DFT results

MACE-MPA-0+D3(BJ) (machine-learned potential) run on lithium hydride (space group R-3m), neutral Li interstitial, H-rich chemical potentials, 54 atoms per supercell, biaxial ε∥ = -2.4% in (111) finished: defect formation energy = 2.8 eV
PET-MAD-S 1.6 (machine-learned potential) run on CuZnS2 (space group P3m1) finished: V/N = 18 Å³/atom
rSCAN run on GeSi2N4 (space group P2_1/m), S substituting for N (site 3 of 4), 1 in every 16 substituted finished: calculated width of the largest electronic gap close to EF = 3.360 eV, calculated energy of the lowest unoccupied state relative to the highest occupied state = 0.000 eV
PBE run on L10 PtNi(110) surface, 5.8-Å-thick slab finished: mean nearest-neighbor separation = 2.599 Å, film thickness measured between the outermost atomic centers = 3.774 Å, minimum interatomic distance = 2.581 Å
PBE run on Ga2Te3 (space group Cc), (010) surface, 6.4 Å film finished: mean nearest-neighbor separation = 2.602 Å, film thickness measured between the outermost atomic centers = 4.504 Å, minimum interatomic distance = 2.569 Å
r2SCAN run on SnZrS4, ultrathin sheet finished: E_vac − E_VBM = 6.8 eV
r2SCAN run on SnCuAg, slab model of the (001) surface, approximately 13 Å thick, with In on the outermost Sn sites finished: average DOS within approximately ±0.2 eV of the Fermi level = 0.440 states/eV per atom
CHGNet 0.3.0 (machine-learned potential) run on Hf2S3O(001) surface (space group P2_1), 19.7-Å-thick slab finished: surface energy σ = 0.6 J/m^2
MACE-MPA-0 (machine-learned potential) run on Be2CaGe2 (space group P4/nmm) finished: formation enthalpy = -0.3 eV per atom
SevenNet-0 (machine-learned potential) run on AlSc2 (space group P6_3/mmc), Ga substituting for Al, 1 in every 12 substituted finished: ΔE_sub = -0.5 eV
optB86b-vdW run on rhombohedral boron nitride, ultrathin sheet, 2 monolayers (remark: doubtful) finished: E_vac − E_VBM = 5.9 eV
PBE run on Mo2Fe (space group Fmmm), (001) surface, 6.4 Å film finished: average DOS within approximately ±0.2 eV of the Fermi level = 1.025 states/eV per atom, spin polarization P close to the Fermi level = -2.81 %, maximum local spin moment = 2.400 μB
PBEsol run on ordered ZnS0.5Se0.5(010) surface (space group Cm), 3.9-Å-thick slab finished: surface energy σ = 0.4 J/m^2
r2SCAN run on calcium boride(110) surface (space group Pm-3m), 14.6-Å-thick slab finished: surface energy σ = 3.1 J/m^2
PBEsol run on Fe2Se3O9 (space group P6_3/m), neutral H interstitial defect, simulation box of 28 atoms (remark: not the ground state) finished: maximum host-atom displacement = 0.315 Å
PBEsol run on CdAs2O6 (space group P-31m), (11-20) surface, 4.9 Å film finished: mean nearest-neighbor separation = 1.799 Å, film thickness measured between the outermost atomic centers = 4.267 Å, minimum interatomic distance = 1.683 Å
SevenNet-l3i5 (machine-learned potential) run on hafnium(IV) silicate (space group I4_1/amd) finished: formation enthalpy = -3.2 eV per atom; vs experimental value: formation enthalpy = -2050.6 kJ/mol (hafnon (zircon structure), 298 K, drop solution calorimetry)
r2SCAN run on PbScY(100) surface (space group I4/mmm), 6.7-Å-thick slab finished: workfunction = 3.5 eV
PBE run on Al2GaLuO6 (space group R3), Si substituting for Ga, 1 in every 4 substituted finished: ΔE_sub = 1.0 eV
PBEsol run on Nb2OC (space group Imm2) finished: V/N = 11 Å³/atom
PBE run on PtSTe(11-20) surface (space group P3m1), 5.8-Å-thick slab (remark: doubtful) finished: average DOS within approximately ±0.2 eV of the Fermi level = 0.347 states/eV per atom
optB88-vdW run on In2AlGa3N6(10-10) surface (space group P31m), 9.9-Å-thick slab (remark: doubtful: it includes the strain energy of another functional's geometry) finished: surface energy σ = 1.7 J/m^2
LDA run on Mg3CaSe4 (space group Pm-3m) finished: effective mass of electrons = 0.27 mₑ
PBEsol run on ordered Sn0.2Si0.8C (space group P3m1), Bi substituting for Sn, 1 in every 4 substituted finished: a-axis lattice constant = 3.179 Å, c-axis lattice parameter = 13.21 Å, average nearest-neighbor distance at the 4-coordinate dopant site = 2.209 Å, per-atom volume change ΔV/V0 = 1.063 %
PBEsol run on ordered Ga0.5Al0.5P(11-20) surface (space group P3m1), 9.6-Å-thick slab finished: CBM depth below vacuum = 4.0 eV
PW91 run on ScIrSi3 (space group I4mm), (100) surface, 6.1 Å film finished: average DOS within approximately ±0.2 eV of the Fermi level = 0.476 states/eV per atom
PBEsol run on ordered RbCaAs0.5Sb0.5 (space group P4mm), neutral Ca monovacancy, +1.5% biaxial strain in the (001) plane, 24-atom supercell (remark: doubtful) finished: total spin magnetic moment of the cell = 2.002 μB
PBE run on VHf2C3 (space group C2/m) finished: calculated band-gap energy = 0.0 eV
HSEsol run on MoAsBr, Cl substituting for Br in a sheet, 1 in every 12 substituted finished: calculated width of the largest electronic gap close to EF = 1.522 eV, calculated energy of the lowest unoccupied state relative to the highest occupied state = 1.522 eV
LDA run on VInP2I2 (space group P-6m2), Cl substituting for I, 1 in every 8 substituted finished: average DOS within approximately ±0.4 eV of the Fermi level = 0.492 states/eV per atom
PBEsol run on TiWGe2Si2 (space group F222), (110) surface, 4.1 Å film (remark: doubtful: the gap is so narrow that the bands may be crossed or inverted) finished: calculated band-gap energy = 0.0 eV
LDA run on α-germanium(II) selenide (space group Pnma), ultrathin sheet, 4 monolayers finished: E_vac − E_VBM = 4.7 eV; vs experimental value: GeSe (orthorhombic (GeS-type, Pnma)): ionisation energy = 5.47 eV (photoemission)